Calculated properties

| Crystal | Symmetry | Case | Functional | Result | experimental value |
|---|---|---|---|---|---|
| orthorhombic TaW | Cmmm | - | DFT (PBE) | length of lattice vector a 3.238 Å; unit-cell edge length b 4.624 Å; unit-cell edge length c 4.539 Å; volumetric mass density 17.83 g cm⁻³; nearest-neighbor distance averaged over all atoms 2.788 Å; minimum atomic pair distance r$_{min}$ 2.788 Å | - |
| Sc2CN | P4/mmm | - | DFT (PBE) | length of lattice vector a 3.251 Å; unit-cell edge length c 4.591 Å; volumetric mass density 3.967 g cm⁻³; nearest-neighbor distance averaged over all atoms 2.295 Å; minimum atomic pair distance r$_{min}$ 2.295 Å | - |
| rock-salt HfN | - | - | DFT (PBEsol) | length of lattice vector a 4.497 Å; volumetric mass density 14.06 g cm⁻³; nearest-neighbor distance averaged over all atoms 2.248 Å; minimum atomic pair distance r$_{min}$ 2.248 Å | a = 4.53 Å (cubic, 298 K), density 14 g/cm³ (theoretical density) |
| monoclinic Na$_3$BN$_2$ | P2$_1$/c | - | DFT (PBE) | length of lattice vector a 5.733 Å; unit-cell edge length b 7.999 Å; unit-cell edge length c 7.913 Å | a = 5.724, b = 7.944, c = 7.893 Å (X-ray powder diffraction, on the paper's own axes) |
| cubic MgCuAl$_4$O$_8$ | F$\bar{4}$3m | - | DFT (PBEsol) | length of lattice vector a 8.097 Å | - |
| Cd2Hg3Te5 | R3m | Al substituting for Hg (site 3 of 3), 11.1% Al | DFT (PBEsol) | length of lattice vector a 4.628 Å; unit-cell edge length c 55.77 Å; average of the 4 shortest interatomic distances from the doping site 2.665 Å; volumetric strain based on volume per atom -0.280 % | - |
| PtS$_2$ | - | two-dimensional crystal, with +2% equibiaxial strain applied in the sheet plane | DFT (PBEsol) | length of lattice vector a 3.605 Å; thickness between the outermost atoms 2.351 Å | - |
| α-quartz SiO2 | P3221 | - | DFT-LDA | length of lattice vector a 4.877 Å; unit-cell edge length c 5.381 Å | a = 4.91, c = 5.394 Å (quartz) |
| CoS2 | Pa-3 | Cl substituting for S, 1 in 16 | DFT (PBEsol) | length of lattice vector a 5.412 Å; average of the 4 shortest interatomic distances from the doping site 2.394 Å; volumetric strain based on volume per atom 0.752 % | - |
| C15 CaNi$_2$ | Fd$\bar{3}$m | substitutional Cd on the Ca site (Cd$_{\mathrm{Ca}}$), on 1 of 8 sublattice sites | DFT (PBEsol) | length of lattice vector a 7.032 Å; average of the 16 shortest interatomic distances from the doping site 2.902 Å; volumetric strain based on volume per atom -1.598 % | - |
| monoclinic HfWO$_5$ | Pm | -1% biaxial strain in the (001) plane, indexed on the ordered cell | DFT (PBEsol) | length of lattice vector a 3.836 Å; unit-cell edge length b 3.757 Å; unit-cell edge length c 6.576 Å | - |
| tetragonal HfZrGe$_2$O$_8$ | I$\bar{4}$m2 | substitutional Al on the Ge site (Al$_{\mathrm{Ge}}$) (site 1 of 2), on 1 of 6 sublattice sites | DFT (PBEsol) | length of lattice vector a 6.697 Å; unit-cell edge length c 6.282 Å; average of the 4 shortest interatomic distances from the doping site 1.757 Å; volumetric strain based on volume per atom -0.102 % | - |
| tetragonal RbInS$_2$ | I$\bar{4}$2d | - | DFT (PBEsol) | length of lattice vector a 7.362 Å; unit-cell edge length c 8.753 Å; volumetric mass density 3.702 g cm⁻³; nearest-neighbor distance averaged over all atoms 2.664 Å; minimum atomic pair distance r$_{min}$ 2.466 Å | - |
| orthorhombic ScHO$_2$ | Cmc2$_1$ | - | r2SCAN+D3(BJ) | length of lattice vector a 3.249 Å; unit-cell edge length b 12.78 Å; unit-cell edge length c 4.033 Å; volumetric mass density 3.093 g cm⁻³; nearest-neighbor distance averaged over all atoms 1.536 Å; average spacing between neighboring layers 6.389 Å | ScHO2 (orthorhombic, Cmcm): density 3020 kg/m³ |
| W2AlN | P63/mmc | - | DFT (PBE) | length of lattice vector a 2.835 Å; unit-cell edge length c 14.91 Å | - |
| cubic SrTiO$_3$ | Pm$\bar{3}$m | substitutional vanadium on the Ti site, V doping level: 12.5% | DFT (PBE) | length of lattice vector a 3.933 Å; average of the 6 shortest interatomic distances from the doping site 1.939 Å; volumetric strain based on volume per atom -0.625 % | - |